Simulation summary

| compound | space group | case | theory | remark | result | expt. |
|---|---|---|---|---|---|---|
| AuAg2Sn | C2/m, #12 | - | GGA-PBEsol | - | lattice constant a 5.831 Å; lattice constant b 5.834 Å; lattice constant c 4.291 Å; density 12.09 g/cm³; mean distance to the nearest neighbour 2.916 Å; mean distance from Au to its 12 nearest neighbours 2.956 Å | - |
| Sc2GeSe | R-3m, #166 | - | AM05 | - | density of states within about 0.2 eV of the Fermi level 0.250 states/eV per atom; mean Fermi velocity 5.094 10⁵ m/s | - |
| Ga3AlAs2Bi2 | Cmm2, #35 | - | HSE | doubtful: it includes the strain energy of another functional's geometry | formation energy -0.2 eV/atom | - |
| ZnCdH2O2F2 | Pm | - | r²SCAN+D3(BJ)-ATM | - | mean electron effective mass 0.39 m_e | - |
| Cu2CdTiS4 | I-42m, #121 | -1% axial strain in the [100] direction | GGA-PBEsol | - | energy relative to the unstrained cell 0.217 meV/atom; uniaxial stress, positive in tension -0.351 GPa | - |
| InAuNiSn | P3m1, #156 | under biaxial strain of +1.5% in the (11-20) plane | HSEsol+SOC | doubtful | energy relative to the unstrained cell 3.479 meV/atom | - |
| titanium(IV) telluride | R3m, #160 | - | rVV10 | without LO-TO splitting | highest zone-center phonon frequency 249 cm-1 | - |
| double perovskite Ba2CdTeO6 | - | - | r²SCAN0 | - | calculated smallest direct gap 4.104 eV | Ba2CdTeO6 (I4/m): band gap = 3.3 eV (powder, diffuse reflectance) |